DFT results

We ran DFT-PBEsol on a (110) slab of tetragonal Co2ZnSn (P4/mmm) (8.6 Å thick film) and found that its electron work function is 4.66 eV.
We ran DFT (r2SCAN) on an isolated sheet of rhombohedral CuScAsCl (R3m) (layer count 1) (remark: doubtful) and found that its electron work function is 3.76 eV.
When the (110) surface of CoPdGeSi (P4mm) (7.0 Å film) is calculated with DFT-PBE, the electron work function is 4.65 eV.
We ran DFT-PBEsol on a (010) slab of orthorhombic PtPdSi2 (Pmc21) (6.0 Å thick film) and found that its electron work function is 4.94 eV.
We ran DFT (r2SCAN) on an isolated sheet of ZrSnSe2S2 and found that its electron work function is 6.04 eV.
We ran DFT-PBE on the (100) surface of WGeSi (I4mm) (6.5 Å film) and found that its electron work function is 4.84 eV.
When a (110) thin film of aluminum antimonide (thickness ≈ 8 Å, As substituted for the outermost Sb) is calculated with revPBE, the electron work function is 4.72 eV.
We ran DFT (r2SCAN) on a sheet of 4H-NbSe2 (P-6m2) (1 layer) and found that its electron work function is 5.70 eV. As measured, NbSe2 (P63/mmc) has a work function of 5.9 eV.
When a (110) slab of cubic GeNiSi (F-43m) (7.9 Å thick film) is calculated with AM05, the electron work function is 4.57 eV.
We ran DFT-PBE on a (100) slab of tetragonal PbRuO4 (P-421m) (7.1 Å thick film) and found that its electron work function is 5.22 eV.
We ran DFT (LDA) on a (001) film of AgCu (about 9 Å thick, with Ni for the outermost Ag) and found that its electron work function is 4.69 eV.
When a (010) slab of orthorhombic RuIr3O8 (Cmmm) (9.5 Å thick film) is calculated with DFT-PBEsol, the electron work function is 5.80 eV.